* Sn7C in P-43m: DFT (r2SCAN) cell volume per atom 29.7 Å³/atom
* antiperovskite Li3OBr in Pm-3m: DFT (r2SCAN) cell volume per atom 12.4 Å³/atom; vs experiment: volume = 13.35 Å³/atom (diffraction)
* ZnIn2GeN4 in I-42m: MACE-MPA-0+D3(BJ) (machine-learned potential) cell volume per atom 13.4 Å³/atom
* BaCdBiBr in R-3m: optB88-vdW cell volume per atom 36.2 Å³/atom
* Ca3Sc4O9 in R-3: DFT (r2SCAN) cell volume per atom 13.0 Å³/atom
* Al3BNP3 in Cm, at 6 GPa: optB88-vdW cell volume per atom 15.1 Å³/atom
* TlPd5As in P4/mmm: optB86b-vdW cell volume per atom 16.5 Å³/atom
* ZrW2Mo5 in I4/mmm: PET-OMat-S (machine-learned potential) cell volume per atom 16.5 Å³/atom
* Hf2SiO in P63/mmc, +1% biaxial strain in the (0001) plane: DFT (PBEsol) cell volume per atom 14.4 Å³/atom
* CuAl in P6/mmm: r2SCAN+D3(BJ)-ATM cell volume per atom 14.7 Å³/atom; vs experiment: CuAl (C2/m): volume = 14.03 Å³/atom (diffraction)
* Nb2CN in Pmmn: PET-MAD-S 1.6 (machine-learned potential) cell volume per atom 11.2 Å³/atom
* Ba2Zn2SiPb in P-6m2: MACE-MPA-0 (machine-learned potential) cell volume per atom 30.7 Å³/atom
* Ag2C in Fm-3m: PET-OMAD-S (machine-learned potential) cell volume per atom 14.0 Å³/atom
* Sr2SnO4 in Cmce: DFT (r2SCAN) cell volume per atom 14.9 Å³/atom
* HgAt2 in Cmc21: rVV10 cell volume per atom 41.6 Å³/atom
* MgB in R-3m: DFT (r2SCAN) cell volume per atom 12.6 Å³/atom
* Na3WO3F3 in R3: PET-MAD-S 1.6 (machine-learned potential) cell volume per atom 13.2 Å³/atom
* NbNi2Ag in P4/mmm: DFT (r2SCAN) cell volume per atom 14.0 Å³/atom
* Hf2Ge in I4/mcm, +1% uniaxial strain along [110]: PET-MAD-S 1.6 (machine-learned potential) cell volume per atom 19.2 Å³/atom
* Ga (elemental gallium) in R-3m: DFT (LDA) cell volume per atom 21.1 Å³/atom; vs experiment: Ga (Cmcm): volume = 18.68 Å³/atom (257 K, diffraction)
* ZrTi2InC in P4/mmm: WC cell volume per atom 16.3 Å³/atom
* Co3In2Ge in Cmmm: vdW-DF2 cell volume per atom 16.0 Å³/atom
* Mg3MnFe2Pt6 in Cmmm: MACE-MPA-0 (machine-learned potential) (remark: not the ground state) cell volume per atom 15.1 Å³/atom
* AgAuAl2O4 in P-6m2: DFT (PBEsol) cell volume per atom 11.0 Å³/atom